DFT results

Mn substituting for Zn (site 3 of 4) in CdZnTe2 (P1) (1 in 8) was studied in HSE06, where its calculated largest energy gap near the Fermi level equals 1.780 eV, its calculated HOMO-LUMO energy gap ΔEHL equals 1.780 eV, its total spin magnetic moment of the cell equals 5 Bohr magnetons and its maximum site-projected spin moment equals 4.605 Bohr magnetons.
Within HSE06, C on the N site (C(N)) in Br1 N1 Zn2 (Pna21) (1/8 substitution) is found to have a calculated largest energy gap near the Fermi level of 2.052 eV, a calculated HOMO-LUMO energy gap ΔEHL of 2.052 eV, a total spin magnetic moment of the cell of 1 Bohr magnetons and a maximum site-projected spin moment of 0.359 Bohr magnetons. Experimentally, undoped Br1 N1 Zn2 (Pna21) has a band gap of 3.28 eV.
O5 Sr1 V2 (P21/m) was studied in r2SCAN, where its calculated largest energy gap near the Fermi level equals 2.095 eV and its calculated HOMO-LUMO energy gap ΔEHL equals 1.170 eV.
Ag substituting for Lu in zircon-type LuVO4 (I41/amd) (1 in 6) was studied in r2SCAN+D3(BJ)-ATM, where its calculated largest energy gap near the Fermi level equals 2.472 eV and its calculated HOMO-LUMO energy gap ΔEHL equals 0.000 eV. In the lab, undoped LuVO4 (I41/amd) shows a band gap of 3.87 eV (luminescence excitation spectra).
Pb on the Sn site (Pb(Sn)) (site 1 of 2) in Mg3 O6 Sn2 Zn1 (Pm) (1/4 substitution) was studied in HSE06+D3(BJ), where its calculated largest energy gap near the Fermi level equals 2.736 eV and its calculated HOMO-LUMO energy gap ΔEHL equals 2.736 eV.
I substituting for Br (3-fold site) in Cs3Li2Br5 (Cm) (1 in 15) was studied in HSE06, where its calculated largest energy gap near the Fermi level equals 5.004 eV and its calculated HOMO-LUMO energy gap ΔEHL equals 5.004 eV.
Pt on the Ni site (Pt(Ni)) in F6 Ni1 Pd1 (R-3) (1/4 substitution) was studied in HSE06, where its calculated largest energy gap near the Fermi level equals 2.073 eV, its calculated HOMO-LUMO energy gap ΔEHL equals 0.000 eV, its total spin magnetic moment of the cell equals 4 Bohr magnetons and its maximum site-projected spin moment equals 1.846 Bohr magnetons.
Within sX-LDA, Hf on the Ta site (Hf(Ta)) (site 2 of 2) in O11 Sr1 Ta4 (P6322) (1/8 substitution) (remark: doubtful) is found to have a calculated largest energy gap near the Fermi level of 2.225 eV.